DFT results

Formula & Symmetry & Case & Theory & Remark & Result & experiment \\
\hline
Ba$_{2}$FeVO$_{6}$ & No. 25 & under biaxial strain of -4.5% in the (100) plane, other dimensions fixed & GGA-PBE & - & net magnetic moment 0.3 μB per atom & - \\
Zr$_{3}$HfO$_{8}$ & No. 25 & - & r²SCAN & doubtful & hole mass (harmonic mean over directions) 1.598 m_e & - \\
BaCaTi$_{2}$O$_{6}$ & No. 123 & same cell size and shape as BaCaHf$_{2}$O$_{6}$ & r²SCAN & - & calculated smallest direct gap 2.034 eV & - \\
LiPbTiH$_{6}$ & No. 129 & - & vdW-DF-cx & - & net magnetic moment 0.1 μB per atom & - \\
ScLuAl2O6 & P-3m1 & using the YLuAl2O6 cell parameters & LDA & - & calculated band gap 3.7 eV & - \\
HZO & No. 119 & - & HSE06 & - & calculated band gap 5.8 eV & - \\
TiTaRu$_{2}$ & No. 225 & 6 GPa & r²SCAN & without LO-TO splitting & highest zone-center phonon frequency 233 cm⁻¹ & - \\
AlBN$_{2}$ & No. 6 & (001) plane strained biaxially by +2.4% & LDA & - & mean in-plane stress, positive in tension 7.275 GPa & - \\
B2 cobalt aluminide & - & - & GGA-PBE & - & density of states within about 0.2 eV of the Fermi level 0.447 states/eV per atom; mean Fermi velocity 3.042 10⁵ m/s & - \\
PtCo$_{7}$Ge$_{7}$Si & No. 8 & under biaxial strain of -3% in the (010) plane, other dimensions fixed & GGA-PBEsol & doubtful & density of states within about 0.4 eV of the Fermi level 0.542 states/eV per atom & - \\
rock-salt magnesium sulfide & - & - & GGA-PBE & - & lattice constant a 5.224 Å; density 2.627 g/cm³; mean distance to the nearest neighbour 2.612 Å; shortest distance from S to its first shell of neighbours 2.612 Å; longest distance from S to its first shell of neighbours 2.612 Å & a = 5.19 Å (NaCl, 298 K), density 2.7 g/cm³ \\
Sn$_{3}$SeTe$_{2}$ & No. 164 & 1 GPa & MACE-MPA-0 (machine-learned potential) & - & volume 30 Å³ per atom & - \\
Bi$_{2}$SSe$_{2}$ & - & sheet & HSEsol & - & calculated band gap 1.4 eV & - \\
Hf$_{3}$Ge$_{2}$ & No. 127 & uniaxial strain ε = +1.2% along [110] & GGA-PBE & - & density of states within about 0.2 eV of the Fermi level 0.693 states/eV per atom & - \\
HfSi$_{2}$O$_{6}$ & No. 21 & - & GGA-PBE & - & density 3.541 g/cm³; mean distance to the nearest neighbour 1.664 Å; lattice constant a 5.211 Å; lattice constant b 9.892 Å; lattice constant c 6.016 Å; mean distance from the Hf site to its 4 nearest neighbours 1.941 Å & - \\
wurtzite aluminum antimonide & - & (11$\bar{2}$0) plane strained biaxially by -1.2% & GGA-PBE & - & volume 30 Å³ per atom & unstrained AlSb (F-43m): volume 28.86 Å³/atom (diffraction) \\
Ti$_{3}$W$_{3}$C$_{2}$N$_{4}$ & No. 156 & - & MACE-MPA-0 (machine-learned potential) & - & lowest optical phonon at the zone centre (negative if imaginary) 41.93 cm⁻¹ & - \\
β′-AuZn & - & 15 GPa & GGA-PBEsol & - & volume 14 Å³ per atom & AuZn (Pm-3m) at ambient pressure: volume 15.58 Å³/atom (diffraction) \\
GeSi$_{4}$C$_{5}$ & No. 119 & uniaxial strain ε = +1.2% along [110] & GGA-PBEsol & - & energy relative to the unstrained cell 1.496 meV/atom; uniaxial stress, positive in tension 3.784 GPa & - \\
PbHgS2 & R-3m & - & revPBE+D3(BJ) & doubtful: the gap is so narrow that the bands may be crossed or inverted & calculated smallest direct gap 0.959 eV & - \\
TiGeSi2O8 & P3m1 & - & MACE-MPA-0 (machine-learned potential) & - & volume 20 Å³ per atom & - \\
Bi2IrAlO6 & P4/mmm & - & LAK & doubtful: it includes the strain energy of another functional's geometry & formation energy -1.4 eV per atom & - \\
TaNbN$_{2}$ & No. 6 & - & r2SCAN+rVV10 & - & density of states within about 0.4 eV of the Fermi level 0.119 states/eV per atom & - \\
TiW$_{2}$MoS$_{8}$ & No. 156 & - & PBE+D3(BJ) & - & volume 18 Å³ per atom & - \\